Computed values

Calculations on ordered Zr$_{0.4}$Hf$_{0.6}$N (R-3m, No. 166) with DFT-PBE yield a ρ$_{calc}$ of 11.04 g/cc, an average nearest-neighbour interatomic distance of 2.266 Å, a lattice constant a of 3.224 Å, a lattice constant c of 39.49 Å and a mean distance between the hafnium site and the 6 closest atoms of 2.266 Å.
Calculations on ordered Si$_{0.5}$Ge$_{2.5}$N$_4$ (I-4, No. 82) (+1.5% biaxial strain in (001), no Poisson relaxation) with DFT-PBEsol (remark: doubtful) yield a harmonic mean of the directional hole effective masses of 1.465 m0 and a strain energy E$_s$ of 5.957 meV atom⁻¹.
Calculations on an ultrathin sheet of ordered W$_{0.5}$Mo$_{0.5}$S$_2$ (uniaxially strained in-plane by -0.75%, normal to a shortest lattice vector) with revPBE+SOC yield an E$_{vac}$ − E$_{CBM}$ of 4.05 eV.
Calculations on R8 Ge (R-3, No. 148) (under 2.5 GPa) with DFT-PBEsol yield a density of electronic states g(E) within roughly 0.2 eV on either side of the Fermi level of 0.139 states/eV per atom.
With optB88-vdW, we obtain for the titanium platinum silicide TiPtSi (F-43m, No. 216) (remark: without LO-TO splitting) a highest-frequency Γ mode without LO–TO splitting of 281 cm^-1.
Calculations on WMoN2 (Pmm2) with DFT (LDA) yield a lattice constant a of 2.829 Å, a b of 2.832 Å, a lattice constant c of 4.910 Å, a ρ$_{calc}$ of 12.99 g/cc, an average nearest-neighbour interatomic distance of 2.149 Å and a shortest N nearest-neighbour distance of 2.137 Å.
With DFT-PBEsol, we obtain for In3Ga2AlAs6 (P3m1) a bulk modulus B of 61 GPa.
With DFT-r2SCAN, we obtain for ordered ZnSn$_{0.5}$Si$_{0.5}$O$_3$ (R3, No. 146) a V/N of 10.1 Å^3/atom.
In experiments on RbOs2O6 (Fd-3m), the volume is 14.34 Å³/atom (2 K, diffraction). Calculations on RbOs$_2$O$_6$ beta-pyrochlore with PET-OMAD-S (machine-learned potential) yield a V/N of 14.4 Å^3/atom.
Calculations on the Ru-Ni-Ag compound RuNiAg (Fmm2, No. 42) with AM05 yield a density of electronic states g(E) within roughly 0.2 eV on either side of the Fermi level of 1.588 states/eV per atom, a mean Fermi speed of 2.353 10⁵ m/s, a spin polarisation of the electronic states near the Fermi level of -18.26 % and a largest local magnetic moment (spin contribution) of 0.531 Bohr magnetons.
Calculations on the cadmium zinc titanium selenide CdZnTiSe$_4$ (I-4, No. 82) (-3% (001) biaxial strain) with PET-OMAD-S (machine-learned potential) yield a strain energy E$_s$ of 8.261 meV atom⁻¹ and a mean in-plane stress σ$_∥$ (positive = tensile) of -1.784 GPa.
With DFT-PBE, we obtain for the sodium bismuth titanium oxide NaBiTi$_2$O$_6$ (P4mm, No. 99) a polycrystalline shear modulus in the Voigt-Reuss-Hill approximation of 21.66 GPa, an E$_{VRH}$ of 58.24 GPa, an elastic tensor component C$_{11}$ of 196.8 GPa, an elastic tensor component C$_{12}$ of 34.47 GPa and an elastic tensor component C$_{13}$ of 46.71 GPa.
Calculations on an ultrathin sheet of ordered In$_{0.5}$Ga$_{0.5}$Se (in-plane strain: -0.75%, biaxial) with DFT-PBEsol (remark: doubtful) yield an E$_{vac}$ − E$_{CBM}$ of 4.08 eV.
Calculations on the Nb-V-Co compound NbVCo$_6$ (R3m, No. 160) with DFT-PBE yield a net spin moment of 0.00 μB per atom.
With DFT-PBEsol, we obtain for orthorhombic Li2HgGeO4 (C2221, orthorhombic) (-1.5% uniaxial deformation along [010]) a V/N of 12.5 Å^3/atom.
Calculations on the strontium lead tin oxide Sr$_2$PbSnO$_6$ (P4/mmm, No. 123) with MACE-MPA-0 (machine-learned potential) yield a polycrystalline shear modulus in the Voigt-Reuss-Hill approximation of 70.55 GPa, an E$_{VRH}$ of 178.6 GPa, an elastic tensor component C$_{11}$ of 217.2 GPa, an elastic tensor component C$_{12}$ of 95.70 GPa, an elastic tensor component C$_{13}$ of 67.06 GPa and an elastic tensor component C$_{33}$ of 249.3 GPa.
As measured, ScAuGe (P63mc) has a volume of 18.34 Å³/atom (diffraction). With DFT-r2SCAN, we obtain for the scandium gold germanide ScAuGe (P6$_3$mc, No. 186) a V/N of 18.7 Å^3/atom.
With DFT-PBEsol, we obtain for a sheet of TaSe2 a vacuum work function of 4.68 eV.
With DFT-r2SCAN, we obtain for the vanadium tungsten nitride VWN (Cm, No. 8) a ρ$_{calc}$ of 12.07 g/cc, an average nearest-neighbour interatomic distance of 2.010 Å, a lattice constant a of 5.011 Å, a b of 8.706 Å, a lattice constant c of 4.707 Å and a conventional unit cell angle β of 90.19 deg.
Calculations on the zirconium vanadium carbide Zr$_3$VC$_4$ (Pm-3m, No. 221) (+2% (110) biaxial strain) with PET-OMat-S (machine-learned potential) yield a strain energy E$_s$ of 13.91 meV atom⁻¹ and a mean in-plane stress σ$_∥$ (positive = tensile) of 9.015 GPa.
With SevenNet-l3i5 (machine-learned potential), we obtain for the tantalum niobium phosphide Ta$_2$NbP$_3$ (P-62m, No. 189) (under 4 GPa) a V/N of 17.9 Å^3/atom.
With DFT-PBEsol, we obtain for the Au-In-Sn compound Au$_3$InSn$_4$ (P-3m1, No. 164) (-0.75% (11-20) biaxial strain) a V/N of 24.0 Å^3/atom.
With DFT-PBEsol, we obtain for AsGaSc2N4 (Pm) a V/N of 13.1 Å^3/atom.
With PET-MAD-S 1.6 (machine-learned potential), we obtain for the Ag-Cu-Co-Sn compound AgCuCoSn (Pmm2, No. 25) (+3% [010]/[100] shear strain) a strain energy E$_s$ of 1.913 meV atom⁻¹ and a shear stress component of 1.375 GPa.